DFT results

hybrid DFT (HSE06) gives Bi1 La1 O6 Zn2 [R-3, #148] a volume of 14.2 Å³/atom. SCAN+rVV10 gives AuIn3Sb2Te2 [P-4m2] a volume of 33.2 Å³/atom. DFT (PBEsol) gives Nb1 Ni6 V1 [P-6m2, #187] a density of states within about 0.2 eV of the Fermi level of 0.759 states/eV per atom. MACE-MPA-0 (machine-learned potential) gives K4 Pt2 Se1 Te3 [Cm, #8] (under biaxial strain of -0.8% in the (100) plane) a volume of 32.0 Å³/atom. DFT-LDA gives Ba1 Ga1 O8 P2 [C2/m, #12] (remark: doubtful: it includes the strain energy of another functional's geometry) a formation energy of -2.59 eV/atom. DFT (r2SCAN) gives La4RhAg3 [Pmm2] (-2.25% biaxial strain in the (100) plane) (remark: doubtful) a shortest distance from La to its first shell of neighbours of 2.563 Å. PET-OMat-S (machine-learned potential) gives Ag5 Cu4 Ge2 Sb1 [P3m1, #156] a lowest optical phonon at the zone centre (negative if imaginary) of 23.65 cm⁻¹. r2SCANh gives Cl5 Rb2 Se1 V1 [I4mm, #107] an onset of strong absorption (10 per μm) of 2.432 eV, a reflectance at 589 nm of 19.66 %, a refractive index at 589 nm of 2.593, an extinction coefficient at 589 nm of 0.027, a refractive index at 193 nm of 1.879 and an extinction coefficient at 193 nm of 0.791. DFT (PBEsol) gives Al3 Ni1 Ru2 [P4/mmm, #123] (uniaxial [001] strain of +1.6%) a volume of 12.8 Å³/atom. SCAN gives Ge7 Si1 [P-43m, #215] (remark: doubtful: it includes the strain energy of another functional's geometry) a formation energy of 0.01 eV/atom. HISS gives C8H9NOS [P-1] a computed band gap of 5.02 eV. r2SCAN+D3(BJ) predicts that C7H6FN3O4S2 [P1] has a formation energy of -0.44 eV/atom. DFT (PBEsol) gives BeGePSb [Cc] (remark: without LO-TO splitting) a highest zone-center phonon of 610 cm-1. DFT (r2SCAN) predicts that Mo2 Ni1 Pt1 [Pmm2, #25] (external pressure of 4 GPa) has a lattice constant a of 2.675 Å, a lattice constant b of 4.335 Å, a lattice constant c of 4.806 Å, a density of 13.28 g/cm³, a mean distance to the nearest neighbour of 2.662 Å and a shortest distance from Mo to its first shell of neighbours of 2.667 Å. DFT (PBEsol) gives NaLi2LaBi2 [P-3m1] a volume of 25.2 Å³/atom. hybrid DFT (HSE06) predicts that Mo3 Nb1 Zr2 [R-3m, #166] has a computed band gap of 0.00 eV. AM05 gives Ag1 Co8 [I4/mmm, #139] a magnetic moment of 1.46 μB/atom. r2SCAN+D3(BJ) predicts that Ga1 H1 S1 [Amm2, #38] has a formation energy of -0.29 eV/atom. DFT (PBEsol) gives Bi1 Mn2 Pd12 Sb1 [I4/mmm, #139] (ferromagnetic) a density of states within about 0.4 eV of the Fermi level of 0.668 states/eV per atom, a spin polarisation near the Fermi level of 11.14 % and a largest spin moment on one atom of 3.884 μB. hybrid DFT (HSE06) gives C1 Pd2 [I4/mcm, #140] (remark: doubtful) a volume of 12.2 Å³/atom. rVV10 predicts that C6HF5O [Cc, #9] (uniaxial [100] strain of -1%) has an energy relative to the unstrained cell of 0.054 meV/atom and a uniaxial stress, positive in tension of -0.135 GPa. In the lab, B2 Co3 Y1 (P6/mmm) shows a volume of 11.11 Å³/atom (diffraction). hybrid DFT (HSE06) predicts that B2 Co3 Y1 [P6/mmm, #191] has a volume of 10.5 Å³/atom. DFT (r2SCAN) predicts that In1 Mo1 O4 [Cmmm, #65] has a lattice constant a of 6.659 Å, a lattice constant b of 6.790 Å, a lattice constant c of 3.208 Å, a density of 6.292 g/cm³ and a mean distance to the nearest neighbour of 1.980 Å. DFT (r2SCAN) predicts that Cl1 H1 Mn1 O1 [Cmc21, #36] has a lattice constant a of 3.489 Å, a lattice constant b of 6.028 Å, a lattice constant c of 10.27 Å, a density of 3.304 g/cm³ and a mean distance to the nearest neighbour of 1.677 Å.